DFT results

At the DFT-HSE06 level, Cu2Li2MoO4 (space group C2/m) (remark: doubtful) shows a computed bandgap of 0.30 eV.

At the rVV10 level, NbZrPt2S8 (space group C2/m) shows a ΔHf of -0.93 eV/atom.

According to DFT-HSE06, PdIn5 (space group P4/mmm) (+1.5% uniaxial strain along [110]) has a computed bandgap of 0.00 eV.

According to MACE-MPA-0 (machine-learned potential), CeYLi4In2 (space group P4/mmm) (remark: without LO-TO splitting) has an ω_max(Γ) of 339 cm^-1.

According to DFT-HSE06, Y2ScGaN4 (space group Pmmm) has a ρ of 5.700 g/cm3 and a ⟨dNN⟩ of 2.322 Å.

According to MACE-MPA-0 (machine-learned potential), Au2InO4 (space group I4_1/a) has a ΔHf of -0.70 eV/atom.

According to DFT-PBEsol, BaScTi2O6 (space group P4/mmm) has an average volume per atom of 11.7 Å³/atom.

According to DFT-PBEsol, Fe8Co3Pt2Ni3 (space group Amm2) has an average volume per atom of 11.5 Å³/atom.

At the DFT-PBEsol level, NaNCO (space group R3m) (8 GPa) shows an average volume per atom of 11.6 Å³/atom. Experimentally, NaNCO (R3m) at ambient pressure has a volume of 13.93 Å³/atom (diffraction).

According to DFT (LDA), Ca4AgO5 (space group I4/m) (remark: doubtful: it includes the strain energy of another functional's geometry) has a ΔHf of -2.85 eV/atom.

At the DFT-PBEsol level, CdHg3Zn4Se8 (space group P3m1) shows a bulk modulus B0 of 56 GPa.

According to DFT-r2SCAN, inverse Heusler Fe2CoSi (biaxially strained by +3% in the (001) plane) has an electronic density of states near the Fermi level (within about 0.2 eV) of 0.538 states/eV per atom, an average vF of 4.139 10⁵ m/s, an electron spin polarization in an energy window around EF of -17.33 %, a maximum local spin moment of 2.840 μB, an orbital magnetic moment μL of the most magnetic species of 0.030 μB and an E_strained − E_unstrained of 14.94 meV per atom.

According to MACE-MPA-0 (machine-learned potential), Gd3Si7 (space group Cmmm) has an average volume per atom of 19.2 Å³/atom.

According to DFT-r2SCAN, CoAu2AgIn (space group P3m1) (remark: doubtful: it includes the strain energy of another functional's geometry) has a ΔHf of 0.14 eV/atom.

At the SCAN+rVV10 level, ZrPt3Se5Te3 (space group P3m1) shows an electronic density of states near the Fermi level (within about 0.4 eV) of 0.277 states/eV per atom.

According to DFT-HSE06, Zr2Ni3Si4 (space group P-3m1) has a computed bandgap of 0.00 eV.